Q: What does sX-LDA give for intermetallic CsAg in Pm-3m?
A: The calculated band gap is 0.00 eV.

Task: estimate the DFT-r2SCAN result for CuCd2AlSe4 in I-42m.
Answer: formation energy -0.74 eV/atom

Task: estimate the DFT-r2SCAN result for intermetallic ZrAuAl in F-43m.
Answer: density 8.404 g/cm³, mean distance to the nearest neighbour 2.724 Å, lattice constant a 6.292 Å and mean distance from the Zr site to its 4 nearest neighbours 2.724 Å

Q: What does r2SCAN+D3(BJ) give for the tantalum sulfide TaS2 in R-3m ([1-100] axis strained uniaxially by -1.6%)?
A: The volume is 19.5 Å³/atom.
Measurements on unstrained TaS2 (Fmm2) find a volume of 35.06 Å³/atom (diffraction).

Q: What does DFT-PBEsol give for the strontium magnesium oxide SrMgO2 in P4/nmm (remark: doubtful)?
A: The hole mass (harmonic mean over directions) is 1.484 m_e.

Q: What does r2SCAN+D3(BJ) give for Hf3S5Te in R3?
A: The mean electron effective mass is 0.59 m_e.

Task: estimate the DFT-r2SCAN result for Cu2ZnSnSe2S2 in Fmm2 (SL with (m, n) = (1, 1)).
Answer: density 5.173 g/cm³, mean distance to the nearest neighbour 2.352 Å, lattice constant a 7.795 Å, lattice constant b 7.878 Å, lattice constant c 11.15 Å and mean distance from S to its 4 nearest neighbours 2.350 Å

Task: estimate the DFT-r2SCAN result for the rubidium calcium magnesium antimonide Rb2CaMgSb2 in P-4m2.
Answer: formation energy -0.86 eV/atom

Task: estimate the DFT-r2SCAN result for Pt2AgAu5 in I4/mmm (-2% uniaxial strain along [110]) (remark: without LO-TO splitting).
Answer: highest zone-center phonon frequency 170 cm-1

Task: estimate the vdW-DF-cx result for NOIF4 in I4cm (at 3 GPa).
Answer: lowest optical phonon at the zone centre (negative if imaginary) 53.98 cm⁻¹

Task: estimate the DFT-HSE06 result for intermetallic Mg3Y6Cu2Ni in Cmmm (ε_biax = -0.5% in the (010) plane).
Answer: calculated band gap 0.00 eV

Q: What does DFT-PBEsol give for the hafnium zirconium titanium nitride Hf2ZrTi3N6 in C2/m (at 9 GPa)?
A: The lowest optical phonon at the zone centre (negative if imaginary) is 113.7 cm⁻¹.

Q: What does HISS give for the ruthenium germanide Ru2Ge in P-62m?
A: The density of states within about 0.2 eV of the Fermi level is 0.251 states/eV per atom.

Q: What does PET-OMAD-S (machine-learned potential) give for ordered In0.4Ga0.4Al0.2P in R3m?
A: The bulk modulus is 73 GPa.

Task: estimate the DFT (LDA) result for intermetallic HfIrCo4 in F-43m.
Answer: net magnetic moment 0.99 μB/atom

Q: What does DFT-PBEsol give for TaSiC2 in P63mc?
A: The density of states within about 0.2 eV of the Fermi level is 0.357 states/eV per atom, the shear modulus (Hill average) is 96.68 GPa, the Young's modulus (Hill average) is 251.4 GPa, the elastic constant C11 is 392.4 GPa, the elastic constant C12 is 118.8 GPa and the elastic constant C13 is 112.9 GPa.

Task: estimate the DFT-HSE06 result for intermetallic La2NiGa3 in Pmm2.
Answer: volume 22.5 Å³/atom

Q: What does DFT-PBEsol give for cuprite Cu2O (ε_biax = +1.5% in the (111) plane)?
A: The volume is 12.7 Å³/atom.
Measurements on unstrained Cu2O (Pn-3m) find a volume of 12.96 Å³/atom (diffraction).

Q: What does DFT-HSE06 give for SiO2 in Ibam?
A: The calculated smallest direct gap is 7.818 eV.
In experiments on SiO2 (P42/mnm), the optical gap is 8.75 eV (single crystal, 290 K, optical absorption threshold).

Task: estimate the SevenNet-l3i5 (machine-learned potential) result for the vanadium fluoride VF3 in Pm-3m.
Answer: volume 15.3 Å³/atom
In the lab, VF3 (R-3c) shows a volume of 12.95 Å³/atom (diffraction).

Q: What does r2SCAN+rVV10 give for Al2CO in R-3m?
A: The mean electron effective mass is 0.30 m_e.

Q: What does HLE17 give for the barium tungsten oxide Ba2WO5 in Pnma ([100] axis strained uniaxially by +3.6%)?
A: The calculated band gap is 2.95 eV.
Experiment gives unstrained Ba2WO5 (Pnma) a band gap of 3.9 eV (powder, UV-vis diffuse reflectance).

Q: What does DFT-r2SCAN give for TaNbAsN in Pc?
A: The volume is 16.4 Å³/atom.

Task: estimate the DFT-HSE06 result for CdNiC2O6 in R-3.
Answer: formation energy -1.49 eV/atom

Q: What does rVV10 give for ZrSe2I2 in C2/m (+2% biaxial strain parallel to (001), zero out-of-plane strain) (remark: without LO-TO splitting)?
A: The highest zone-center phonon frequency is 291 cm-1.

Task: estimate the AM05 result for AlB3SbAs3 in Pm.
Answer: hole mass (harmonic mean over directions) 0.279 m_e

Q: What does r2SCAN+D3(BJ)-ATM+SOC give for Rb4AuI2Cl in P2/m (at the lattice parameters of Cs4AuI2Cl)?
A: The calculated smallest direct gap is 3.583 eV.

Q: What does PET-OMat-S (machine-learned potential) give for the calcium iridium ruthenium germanide CaIrRuGe2 in I-4m2?
A: The shear modulus (Hill average) is 57.10 GPa, the Young's modulus (Hill average) is 146.1 GPa, the elastic constant C11 is 201.9 GPa, the elastic constant C12 is 69.12 GPa, the elastic constant C13 is 74.85 GPa and the elastic constant C33 is 158.3 GPa.

Q: What does DFT-PBEsol give for AlZr in P4/nmm?
A: The formation energy is -0.23 eV/atom.
Experimentally, AlZr (Cmcm) has a formation enthalpy of -106 kJ/mol, or -0.5493 eV/atom (Knudsen effusion).

Q: What does DFT-PBEsol give for thortveitite-type Y2Si2O7 (ε_biax = +1% in the (001) plane)?
A: The calculated smallest direct gap is 4.733 eV.

Q: What does DFT-r2SCAN give for the tantalum tungsten molybdenum silicide TaWMo2Si8 in Pmmm?
A: The electron-phonon coupling constant λ is 0.232 and the electrons' mean free path at 300 K is 11.07 nm.

Task: estimate the DFT-PBEsol result for SrPd2Au4 in I4/mmm.
Answer: volume 18.6 Å³/atom